First-principles data

Q: What does HSE06 give for ZrSrSi3O9 (P-6c2)?
A: The electronic dielectric constant is 2.74, the optical index n is 1.65, the Δn is 0.017, the sub-bandgap reflectance is 0.061 and the electronic polarisability is 16.8 Å³ per formula unit.

Task: estimate the r2SCAN result for LiDyW2O8 (P2/c) (remark: has imaginary modes).
Answer: electronic dielectric constant 4.06, optical index n 2.02, Δn 0.069, sub-bandgap reflectance 0.113, electronic polarisability 17.5 Å³ per formula unit and highest infrared-active longitudinal optical mode frequency 934 1/cm

Q: What does HSE06 give for C6H12MnO14P2 (P-1)?
A: The electronic dielectric constant is 2.53, the optical index n is 1.59, the Δn is 0.185, the sub-bandgap reflectance is 0.052 and the electronic polarisability is 26.1 Å³ per formula unit.

Q: What does HSE06 give for NbRuSr2O6 (I4/m)?
A: The electronic dielectric constant is 5.62, the optical index n is 2.37, the Δn is 0.010, the sub-bandgap reflectance is 0.165 and the electronic polarisability is 18.2 Å³ per formula unit.

Task: estimate the HSE06 result for CaCu2O4 (Pmna).
Answer: electronic dielectric constant 5.29, optical index n 2.30, Δn 0.622, sub-bandgap reflectance 0.155 and electronic polarisability 12.0 Å³ per formula unit

Q: What does r²SCAN+rVV10 and HSE06 give for CoS6F2 (P-1) (remark: has imaginary modes)?
A: The electronic dielectric constant is 4.40, the optical index n is 2.10, the Δn is 0.357, the sub-bandgap reflectance is 0.126, the electronic polarisability is 20.4 Å³ per formula unit and the highest infrared-active longitudinal optical mode frequency is 490 1/cm.

Task: estimate the HSE06 result for As2S5 (Fdd2).
Answer: electronic dielectric constant 5.08, optical index n 2.25, Δn 0.573, sub-bandgap reflectance 0.149 and electronic polarisability 26.5 Å³ per formula unit
Experimentally, As2S5 (amorphous) has a refractive index of 2.2 (at 633 nm).

Q: What does r²SCAN and r²SCAN+rVV10 give for Al2Mg2Te2S3 (P-3m1)?
A: The electronic dielectric constant is 5.61, the ionic dielectric constant is 5.33, the optical index n is 2.37, the Δn is 0.145, the sub-bandgap reflectance is 0.165 and the electronic polarisability is 31.2 Å³ per formula unit.

Task: estimate the HSE06 result for Cs2NaSmCl6 (Fm-3m).
Answer: electronic dielectric constant 2.65, optical index n 1.63, Δn 0.000, sub-bandgap reflectance 0.057 and electronic polarisability 26.3 Å³ per formula unit

Q: What does HSE06 give for BiBa2F8 (Imm2)?
A: The electronic dielectric constant is 2.88, the optical index n is 1.70, the Δn is 0.118, the sub-bandgap reflectance is 0.067 and the electronic polarisability is 15.5 Å³ per formula unit.

Task: estimate the r2SCAN result for Pd3NiS4 (P42/m).
Answer: electronic dielectric constant 19.6, ionic dielectric constant 1.08, optical index n 4.43, Δn 0.088, sub-bandgap reflectance 0.399 and electronic polarisability 27.5 Å³ per formula unit

Q: What does r2SCAN give for WCoLa3O6S3 (P63/m)?
A: The electronic dielectric constant is 6.81, the ionic dielectric constant is 16.2, the optical index n is 2.61, the Δn is 0.344, the sub-bandgap reflectance is 0.199 and the electronic polarisability is 33.3 Å³ per formula unit.

Q: What does HSE06 give for AgIrS2 (P21/m)?
A: The electronic dielectric constant is 9.00, the optical index n is 3.00, the Δn is 0.141, the sub-bandgap reflectance is 0.250 and the electronic polarisability is 13.6 Å³ per formula unit.

Q: What does HSE06 give for WCr2F8 (P-1)?
A: The electronic dielectric constant is 2.59, the optical index n is 1.61, the Δn is 0.066, the sub-bandgap reflectance is 0.055 and the electronic polarisability is 11.8 Å³ per formula unit.

Task: estimate the PBEsol+U result for Sr4TiRuO8 (Cmmm).
Answer: electronic dielectric constant 5.44, ionic dielectric constant 23.4, optical index n 2.33, Δn 0.077, sub-bandgap reflectance 0.160 and electronic polarisability 26.9 Å³ per formula unit

Q: What does HSE06 give for MnRh2Se4 (Fd-3m)?
A: The electronic dielectric constant is 11.7, the optical index n is 3.42, the Δn is 0.000, the sub-bandgap reflectance is 0.299 and the electronic polarisability is 27.1 Å³ per formula unit.

Q: What does r2SCAN give for DyTaO4 (C2/c)?
A: The electronic dielectric constant is 4.31, the ionic dielectric constant is 14.3, the optical index n is 2.08, the Δn is 0.117, the sub-bandgap reflectance is 0.123 and the electronic polarisability is 9.18 Å³ per formula unit.
Measurements on DyTaO4 (M'-type fergusonite, P2/a, P2/c) find an electronic permittivity of 4.66 (ceramic, 300 K, infrared reflectivity fit).

Q: What does r²SCAN and r²SCAN+rVV10 give for Ba3PtS2 (Immm)?
A: The electronic dielectric constant is 5.79, the ionic dielectric constant is 8.43, the optical index n is 2.41, the Δn is 0.065, the sub-bandgap reflectance is 0.170 and the electronic polarisability is 28.5 Å³ per formula unit.

Task: estimate the HSE06 result for SnPdS3 (C2/m).
Answer: electronic dielectric constant 6.74, optical index n 2.60, Δn 0.678, sub-bandgap reflectance 0.197 and electronic polarisability 18.3 Å³ per formula unit

Q: What does r²SCAN and r²SCAN+rVV10 give for AlInP2Se8 (P222)?
A: The electronic dielectric constant is 5.07, the ionic dielectric constant is 1.57, the optical index n is 2.25, the Δn is 0.064, the sub-bandgap reflectance is 0.148 and the electronic polarisability is 49.4 Å³ per formula unit.

Task: estimate the r2SCAN result for Na3La2B3O9 (Amm2).
Answer: electronic dielectric constant 3.01, ionic dielectric constant 9.12, optical index n 1.74, Δn 0.026, sub-bandgap reflectance 0.072 and electronic polarisability 20.4 Å³ per formula unit

Q: What does r²SCAN and PBEsol+U give for MnZn3Se4 (I-42m)?
A: The electronic dielectric constant is 7.05, the ionic dielectric constant is 2.99, the optical index n is 2.66, the Δn is 0.005, the sub-bandgap reflectance is 0.205 and the electronic polarisability is 29.8 Å³ per formula unit.

Task: estimate the r²SCAN and r²SCAN+rVV10 result for Ag2BaGeSe2S2 (C2).
Answer: electronic dielectric constant 6.55, ionic dielectric constant 5.20, optical index n 2.56, Δn 0.224, sub-bandgap reflectance 0.192 and electronic polarisability 30.8 Å³ per formula unit

Task: estimate the HSE06 result for K2Pt(CN)6 (P-31m).
Answer: electronic dielectric constant 2.17, optical index n 1.47, Δn 0.015, sub-bandgap reflectance 0.037 and electronic polarisability 21.5 Å³ per formula unit
When K2Pt(CN)6 (phase not stated) is measured, the refractive index is 1.491 (single crystal, least principal value).

Q: What does HSE06 give for Cu2ZnHfS4 (I-42m)?
A: The electronic dielectric constant is 6.41, the optical index n is 2.53, the Δn is 0.043, the sub-bandgap reflectance is 0.188 and the electronic polarisability is 24.2 Å³ per formula unit.

Q: What does HSE06 give for CdAg2GeO4 (I-4)?
A: The electronic dielectric constant is 4.38, the optical index n is 2.09, the Δn is 0.053, the sub-bandgap reflectance is 0.125 and the electronic polarisability is 14.1 Å³ per formula unit.

Q: What does HSE06 give for SrTiP2O8 (C2/m)?
A: The electronic dielectric constant is 3.13, the optical index n is 1.77, the Δn is 0.076, the sub-bandgap reflectance is 0.077 and the electronic polarisability is 15.4 Å³ per formula unit.

Task: estimate the HSE06 result for FeNF2 (C2/m).
Answer: electronic dielectric constant 1.94, optical index n 1.39, Δn 0.107, sub-bandgap reflectance 0.027 and electronic polarisability 3.65 Å³ per formula unit

Task: estimate the r2SCAN result for Ag2SiS3 (Cmc21).
Answer: electronic dielectric constant 6.17, ionic dielectric constant 3.12, optical index n 2.48, Δn 0.068, sub-bandgap reflectance 0.182 and electronic polarisability 19.3 Å³ per formula unit

Q: What does r²SCAN and r²SCAN+rVV10 give for KLaGeS4 (P21)?
A: The electronic dielectric constant is 4.54, the ionic dielectric constant is 5.82, the optical index n is 2.13, the Δn is 0.272, the sub-bandgap reflectance is 0.131 and the electronic polarisability is 23.7 Å³ per formula unit.

Q: What does r²SCAN and r²SCAN+rVV10 give for HfS2 (R-3m)?
A: The electronic dielectric constant is 7.36, the ionic dielectric constant is 18.1, the optical index n is 2.71, the Δn is 0.806, the sub-bandgap reflectance is 0.213 and the electronic polarisability is 11.0 Å³ per formula unit.
Experimentally, HfS2 (CdI2 type, P-3m1) has an electronic permittivity of 6.2 (in the basal plane, 298 K, infrared reflectance). Experimentally, HfS2 (P-3m1) has a refractive index of 2.49.

Task: estimate the r2SCAN result for Cd4KP3 (R-3m).
Answer: electronic dielectric constant 10.6, ionic dielectric constant 16.3, optical index n 3.25, Δn 0.806, sub-bandgap reflectance 0.280 and electronic polarisability 35.7 Å³ per formula unit